At the SevenNet-l3i5 (machine-learned potential) level, ordered Sn$_{0.5}$Si$_{0.5}$O$_2$ (Cmmm, #65) (under biaxial strain of -3% in the (001) plane) shows an energy difference ΔE with respect to the unstrained lattice of 19.20 meV atom⁻¹ and an average in-plane normal stress (+ tensile, − compressive) of -9.778 GPa.
According to WC, WP (P$\bar{6}$m2, #187) has a density of electronic states g(E) within roughly 0.2 eV on either side of the Fermi level of 0.382 states/eV per atom and an average Fermi velocity of 6.813 10⁵ m/s.
At the PW91 level, TiGeO4 (Cmmm) (-2% biaxial strain in the (100) plane) shows an energy difference ΔE with respect to the unstrained lattice of 16.20 meV atom⁻¹ and an average in-plane normal stress (+ tensile, − compressive) of -12.69 GPa.
At the revPBE level, Zn$_2$Cd$_4$SeTe$_5$ (Pmm2, #25) shows a harmonic mean of the directional hole effective masses of 0.185 m_0.
According to MACE-MPA-0 (machine-learned potential), ScAlO$_3$ perovskite (Pnma, #62) (uniaxial [001] strain of -1.5%) has an average volume per atom of 9 Å³/atom. Experimentally, unstrained ScAlO3 (Pnma) has a volume of 9.30 Å³/atom (293 K, diffraction).
According to DFT-LDA, orthorhombic perovskite BaTiO$_3$ (under biaxial strain of +1.2% in the (001) plane) has a largest Ti–ligand distance in the first coordination shell of 2.101 Å and an ε$_⊥$ (normal to the (001) plane) of -0.612 %.
According to SevenNet-l3i5 (machine-learned potential), ordered Ta$_{0.5}$Nb$_{0.5}$AsSb$_{0.25}$P$_{0.75}$ (Cm, #8) (under biaxial strain of -1.5% in the (010) plane) has an energy difference ΔE with respect to the unstrained lattice of 6.056 meV atom⁻¹ and an average in-plane normal stress (+ tensile, − compressive) of -3.619 GPa.
At the HSE06@PBE level, a two-dimensional structure of Pt$_3$GeSe$_4$ (remark: doubtful: the step to a band edge, which was taken from another method's bands, may not hold here) shows a calculated minimum vertical band gap of 0.859 eV.
According to AM05, kalsilite KAlSiO$_4$ (P31c, #159) (under biaxial strain of -3% in the (0001) plane) has a harmonic mean of the directional hole effective masses of 1.877 m_0, an energy difference ΔE with respect to the unstrained lattice of 10.15 meV atom⁻¹ and an average in-plane normal stress (+ tensile, − compressive) of -3.981 GPa.
At the MACE-MPA-0 (machine-learned potential) level, TaPtSi (F$\bar{4}$3m, #216) (remark: without LO-TO splitting) shows a highest phonon wavenumber at q = 0 (without LO–TO splitting) of 236 cm⁻¹.
At the LAK level, ordered Ba$_{0.5}$Ca$_{0.5}$TiO$_3$ (P4/mmm, #123) shows an average electron effective mass of 0.65 m_0.
At the DFT (PBEsol) level, ScZn$_3$B (Pm$\bar{3}$m, #221) shows an average volume per atom of 14 Å³/atom.
According to DFT (PBE), GaSb (P6$_3$/mmc, #194) has a mass density of 6.471 g/cc, an average nearest-neighbor distance of 2.911 Å, a unit-cell edge length a of 4.003 Å, a unit-cell parameter c of 7.081 Å and a minimum distance from Ga to any other atom of 2.911 Å. Experiment gives GaSb (cubic, F-43m) a density of 5.613 g/cm³ (298 K).
At the WC level, LiLaVAs$_2$ (Pmmm, #47) (non-spin-polarized) (remark: doubtful: it includes the strain energy of another functional's geometry) shows a total energy referenced to the ferromagnetically initialised calculation of 221.9 meV per V atom.
According to r2SCAN meta-GGA, Cs$_2$BaSnBr$_2$Cl$_4$ (I4/mmm, #139) (with the lattice vectors of Cs$_2$PbSnBr$_2$Cl$_4$) has an average nearest-neighbor distance of 3.017 Å and an average nearest-neighbor distance at the 6-coordinate Ba site of 2.941 Å.
According to PET-MAD-S 1.6+D3(BJ) (machine-learned potential), SnS$_2$ (I$\bar{4}$2d, #122) has an E − E_1T of 101.9 meV atom⁻¹.
At the DFT (PBEsol) level, w-BN (uniaxial [0001] strain of -1%) shows a wavenumber of the lowest-lying optical phonon at the Brillouin zone centre (negative if imaginary) of 468.5 cm⁻¹ and an orientationally averaged electronic relative permittivity ε$_r$,∞ of 4.631. In the lab, unstrained BN (zincblende, F-43m) shows an electronic permittivity of 4.46 (300 K).
According to MACE-MPA-0 (machine-learned potential), PbSnSTe (Cm) has a formation energy from the elements of -0.4 eV per atom.
According to DFT (PBEsol), LiZnPO4 (Pnma) (remark: doubtful) has a harmonic mean of the directional hole effective masses of 2.181 m_0.
At the PET-OMat-S (machine-learned potential) level, CaAl$_2$ (I4/mmm, #139) shows an average volume per atom of 22 Å³/atom. Experiment gives CaAl2 (Fd-3m) a volume of 21.49 Å³/atom (diffraction).
According to DFT (PBE), HfV$_2$TaN$_4$ (P3m1, #156) (with the lattice vectors of HfTi$_2$TaN$_4$) has an average nearest-neighbor distance of 2.170 Å and an average nearest-neighbor distance at the 6-coordinate V site of 2.152 Å.
According to SevenNet-l3i5 (machine-learned potential), LaLuIn$_2$O$_6$ (I$\bar{4}$2m, #121) (remark: without LO-TO splitting) has a highest phonon wavenumber at q = 0 (without LO–TO splitting) of 759 cm⁻¹.
According to PET-OMat-S (machine-learned potential), Al$_3$N$_2$P (P3m1, #156) has a wavenumber of the lowest-lying optical phonon at the Brillouin zone centre (negative if imaginary) of 59.03 cm⁻¹.
According to DFT (PBEsol), ordered Hf$_{0.5}$Zr$_{0.5}$GeO$_4$ (I$\bar{4}$, #82) has a calculated bandgap energy of 3.8 eV.
At the DFT (PBEsol) level, SbAlNP (P3m1, #156) (with the lattice vectors of GaAlNP) shows a density of electronic states g(E) within roughly 0.2 eV on either side of the Fermi level of 0.201 states/eV per atom.
According to DFT (PBEsol), BaNiSe$_2$ (R$\bar{3}$m, #166) (under biaxial strain of +2% in the (0001) plane) has an ε$_⊥$ (normal to the (0001) plane) of -2.060 %.
According to DFT (PBE), a two-dimensional structure of ZrSnS$_4$ has a VBM depth below vacuum of 6.6 eV.
According to DFT (PBEsol), InGaAlSb3 (Cm) has a wavenumber of the lowest-lying optical phonon at the Brillouin zone centre (negative if imaginary) of 45.03 cm⁻¹.
According to DFT (PBE), δ-NbN (with the lattice vectors of ZrN) has a single-crystal elastic constant C44 of 63.70 GPa, a ν$_H$ of 0.296, a polycrystalline longitudinal sound velocity of 6.249 km s⁻¹, a polycrystalline shear wave velocity of 3.366 km s⁻¹ and a Θ$_D$ (elastic) of 486.9 K. Experiment gives unstrained NbN (Fm-3m) a C44 of 117 GPa (295 K, neutron scattering), a Poisson's ratio of 0.26 (sound velocity) and a Debye temperature of 363 K (calorimetric, heat capacity). Experiment gives unstrained NbN (hexagonal epsilon-NbN, P63/mmc) a longitudinal speed of sound of 8.77 km/s (ceramic, 300 K, ultrasonic interferometry) and a transverse speed of sound of 4.91 km/s (ceramic, 300 K, ultrasonic interferometry).
At the PET-OMat-S (machine-learned potential) level, Nb3Sb (Pm-3n) (-2% biaxial strain in the (111) plane) shows an energy difference ΔE with respect to the unstrained lattice of 10.83 meV atom⁻¹ and an average in-plane normal stress (+ tensile, − compressive) of -4.898 GPa.
At the r2SCAN meta-GGA level, Li$_2$TaVO$_6$ (R$\bar{3}$, #148) (with the lattice vectors of Li$_2$TaPO$_6$) shows a harmonic mean of the directional hole effective masses of 0.625 m_0.
According to MACE-MPA-0 (machine-learned potential), SrPbTi$_2$O$_6$ (P4/mmm, #123) has a formation energy from the elements of -2.9 eV per atom.